Computed values

crystal & symmetry & theory & result & lab value \\
\hline
Ag$_4$ZnSi$_2$S$_7$ & #9 & hybrid DFT (HSE06) & net magnetic moment 0.0 μB per atom & - \\
chalcopyrite cadmium germanium phosphide & #122 & hybrid DFT (HSE06) & calculated band gap 1.8 eV & band gap = 1.8 eV \\
(001) Sc$_6$Ga$_3$O$_2$ surface & #139 & r²SCAN+rVV10 & surface energy 1.1 J/m² & - \\
Zn2AlO2N & Cmc21 & G0W0@r²SCAN & calculated band gap by G0W0 3.75 eV & - \\
CuBS$_2$ & #122 & DFT (r2SCAN) & formation energy -0.4 eV per atom & - \\
(001) MgNiIr surface & #74 & DFT (r2SCAN) & work function 4.1 eV & - \\
Rb$_3$SrNb$_4$(PO$_4$)$_8$ & #12 & hybrid DFT (HSE06) & volume 16 Å³ per atom & - \\
lutetium tungstate & #60 & an estimate of Ce³⁺'s light (r²SCAN+U ΔSCF and a learned potential's force constants, scaled to measurement) & estimated energy of Ce³⁺'s 5d-4f emission 2.79 eV & - \\
Ag$_3$V$_4$O$_{12}$ & #1 & r²SCAN+U & calculated band gap 0.1 eV & - \\
ordered Ge$_{0.4375}$Si$_{0.5625}$ & #1 & r²SCAN+rVV10 & formation energy 0.0 eV per atom & - \\
2,5-dithiobiurea & #15 & r²SCAN+rVV10 & depth of the self-trapped hole's level 1.40 eV; hole self-trapping energy 0.321 eV & - \\
Hf3SiO8 & P-43m & DFT (r2SCAN) & shear modulus 99 GPa; Young's modulus 263 GPa & - \\